Ag2(NO3)Cl (Pnma): theory against experiment

Volume. Calculations give 14.39 Å³/atom with r²SCAN+rVV10 and 14.9 Å³/atom with r²SCAN. Experiment gives 15.18 Å³/atom (diffraction).